Ti4PtS5Se5 (P3m1, trigonal) by rVV10 → C33 39.51 GPa, C44 13.14 GPa, Hill-averaged Poisson ratio 0.251
tI16-B2CO, P = 10 GPa by AM05 → mean electronic dielectric constant ε_∞ 5.090, directionally averaged long-wavelength refractive index 2.256, double refraction (n_e − n_o) 0.018
VWCN (Pm, monoclinic) by GGA-PBEsol (remark: doubtful) → e-ph coupling constant 0.089, electronic MFP λ_e (T = 300 K) 28.00 nm
CdHgSnGeAs4 (I-4) by MS1 → theoretical E_g 0.00 eV
rhombohedral BaBiO3, +0.75% biaxial strain parallel to (11-20) by GGA-PBEsol (remark: doubtful: the cells may differ in a second way, such as a distortion that only some of them made, so their differences needn't come from the stated change) → lowest ω_opt(Γ) (< 0 if imaginary) 52.11 1/cm
CaLiPb (I4/mmm) by r²SCAN → cell volume per atom 27.1 Å3/atom; vs experiment: CaLiPb (P-6m2): volume 25.73 Å³/atom (293 K, diffraction)
Hg3Zn4Se7 (I-4m2) by r²SCAN → conduction-band effective mass 0.05 m_e
CsTlZrF6 (P312) by PET-MAD-S 1.6 (machine-learned potential) (remark: without LO-TO splitting) → highest Γ-point phonon frequency 557 1/cm
Co9Cu2Pd (Immm, orthorhombic) by r²SCAN → density 9.277 g/cm³, ⟨d_NN⟩ 2.477 Å, lattice parameter a 3.590 Å, cell length b 7.064 Å, c-axis lattice parameter 10.79 Å, Pd–neighbour distance averaged over the 12 closest atoms 2.559 Å
Ga3PAs2 (P3m1, trigonal), [0001] axis strained uniaxially by +0.5% by TASK → theoretical E_g 1.90 eV
B2Al4AsSb5 (P3m1, trigonal), strained +4.5% in shear between [0001] and [1-100] by GGA-PBEsol → lowest ω_opt(Γ) (< 0 if imaginary) 30.21 1/cm
PdNiSn4 (R-3m), on the lattice of CoNiSn4 by GGA-PBEsol (remark: without LO-TO splitting) → highest Γ-point phonon frequency 207 1/cm
In4Al3As2P5 (R3m, rhombohedral) by r²SCAN (remark: doubtful) → conduction-band effective mass 0.12 m_e
MgZn2O3 (I-4m2, tetragonal), P = 2 GPa by GGA-PBEsol (remark: without LO-TO splitting) → highest Γ-point phonon frequency 589 1/cm
GeO2 (Pnma, orthorhombic) by HSE → theoretical E_g 4.61 eV; vs experiment: GeO2 (rutile, P42/mnm): band gap 4.68 eV (10 K, optical absorption)
In2PBi (I-42d, tetragonal) by r²SCAN (remark: without LO-TO splitting) → highest Γ-point phonon frequency 300 1/cm